| formula | symmetry | system | experiment | method | result |
|---|---|---|---|---|---|
| TlAgSe | #62 | - | - | DFT-PBEsol | bulk modulus 54 GPa |
| Al2GaInO6 | #146 | -1.6% (0001) biaxial strain | - | DFT-PBE | mean electron effective mass 0.29 m_e |
| Sn2CaBaO6 | #123 | - | - | rigid-ion Morse (force field) | shear modulus (Hill average) 89.58 GPa; Young's modulus (Hill average) 225.5 GPa; elastic constant C11 283.0 GPa; elastic constant C12 96.56 GPa; elastic constant C13 89.29 GPa; elastic constant C33 286.4 GPa |
| Co2Fe3 | #69 | +1.5% (001) biaxial strain | - | EAM (force field) | energy relative to the unstrained cell 5.312 meV/atom; mean in-plane stress, positive in tension 4.779 GPa |
| AuSbBiBr | #156 | external pressure of 2 GPa | - | PBE+D3(BJ) | density of states within about 0.4 eV of the Fermi level 0.492 states/eV per atom |
| VAlTe4 | #187 | - | - | vdW-DF-cx | net magnetic moment 0.14 μB/atom |
| 3R-Ni7La2 | - | -1% (0001) biaxial strain | - | DFT-PBE | density of states within about 0.4 eV of the Fermi level 0.927 states/eV per atom |
| tetragonal zinc(II) fluoride | - | - | - | optB88-vdW | mean electron effective mass 0.43 m_e |
| cobalt monoselenide | #194 | - | volume 15.12 Å³/atom (diffraction) | BLYP | volume 15.7 Å³/atom |
| Ni2CoMn | #47 | uniaxial strain ∥ [001]: +1%, transverse dimensions constant | - | DFT-r2SCAN | density of states within about 0.4 eV of the Fermi level 0.866 states/eV per atom; largest spin moment on one atom 3.397 μB |
| titanium orthosilicate | #65 | +0.8% (010) biaxial strain | - | DFT-PBE | longest distance from O to its first shell of neighbours 2.019 Å; strain normal to the (010) plane -0.141 % |
| Ge5C3 | #160 | external pressure of 2 GPa | - | DFT-r2SCAN | density of states within about 0.2 eV of the Fermi level 0.279 states/eV per atom |
| SnSi5C6 | #146 | - | - | PET-OMat-S (machine-learned potential) | shear modulus (Hill average) 158.9 GPa; Young's modulus (Hill average) 372.9 GPa; elastic constant C11 426.3 GPa; elastic constant C12 99.89 GPa; elastic constant C13 48.15 GPa; elastic constant C33 466.6 GPa |
| Mo2Nb2GeSi7 | #99 | - | - | PET-MAD-S 1.6 (machine-learned potential) | bulk modulus 169 GPa |
| ZnGeSi2N4 | I-4 | -1% uniaxial strain along [001] | - | MACE-MPA-0 (machine-learned potential) | volume 11.5 Å³/atom |
| V2Hf3Se6Te4 | #156 | - | - | PBE+D3(BJ) | density 7.489 g/cm³; mean distance to the nearest neighbour 2.663 Å; lattice constant a 3.655 Å; lattice constant c 31.08 Å; mean distance from the V site to its 6 nearest neighbours 2.661 Å |